formula & symmetry & system & method & result & measured \\
\hline
Li2NbO3 & Immm & - & r²SCAN & volume 9.1 Å³ per atom & - \\
SrNb2O6 & P-31m & -1.6% biaxial strain in the (0001) plane & r²SCAN & calculated smallest direct gap 4.261 eV & unstrained SrNb2O6 (P21/c): band gap 4.18 eV (powder, UV-vis diffuse reflectance absorption edge) \\
AgCo$_7$ & P-6m2 & - & SevenNet-l3i5 (machine-learned potential) & bulk modulus 182 GPa & - \\
SnPt2S3Se3 & P3m1 & -1.6% biaxial strain in the (0001) plane & r2SCAN+D3(BJ) & volume 21.1 Å³ per atom & - \\
YTaPb & P4/nmm & - & LDA (VWN) & density of states within about 0.2 eV of the Fermi level 0.949 states/eV per atom & - \\
LuCo & Pm-3m & - & PET-OMat-S (machine-learned potential) & shear modulus (Hill average) 50.28 GPa; Young's modulus (Hill average) 129.0 GPa; energy relative to the Cmcm structure 8.52 meV/atom; Poisson's ratio (Hill average) 0.283; longitudinal speed of sound in a polycrystal 3.844 km/s; transverse speed of sound in a polycrystal 2.114 km/s & - \\
Ge$_2$PN$_3$ & P2$_1$ & - & DD-RSH-CAM & calculated smallest direct gap 2.460 eV; median energy of the optical transitions 5.831 eV & - \\
MgZn$_3$Se$_3$Te & R3m & - & GGA-PBEsol & calculated smallest direct gap 0.677 eV & - \\
Sr$_2$ZrTaO$_6$ & Fm-3m & ε_[110] = -1%, uniaxial & GGA-PBEsol & density of states within about 0.2 eV of the Fermi level 0.190 states/eV per atom; energy relative to the unstrained cell 0.749 meV/atom; uniaxial stress, positive in tension -1.757 GPa & - \\
LiMnAs & P4/nmm & +1% biaxial strain parallel to (100) & rSCAN & magnetic moment 0.00 μB per atom & - \\
Ti$_5$NbC$_3$ & P31m & - & PET-OMAD-S (machine-learned potential) & elastic constant C44 34.78 GPa; Poisson's ratio (Hill average) 0.294; longitudinal speed of sound in a polycrystal 6.709 km/s; transverse speed of sound in a polycrystal 3.623 km/s; elastic Debye temperature 510.9 K & - \\
CSe$_2$ & Pnma & - & r2SCAN+rVV10 & hole mass (harmonic mean over directions) 1.084 m_e & - \\
V5Ru4Co & P4/mmm & -2.25% biaxial strain in the (001) plane & PET-OMat-S (machine-learned potential) & energy relative to the unstrained cell 7.994 meV/atom; mean in-plane stress, positive in tension -4.161 GPa & - \\
Ga$_3$AlAsSb$_3$ & R3m & same cell size and shape as Ga$_3$AlPSb$_3$ & HSE & calculated smallest direct gap 0.154 eV & - \\
Al7P6Sb & Cm & at 1 GPa & r²SCAN & hole mass (harmonic mean over directions) 0.356 m_e & - \\
YTi$_2$B$_2$ & I4/mmm & same cell size and shape as LaTi$_2$B$_2$ & HSE & density of states within about 0.2 eV of the Fermi level 0.413 states/eV per atom & - \\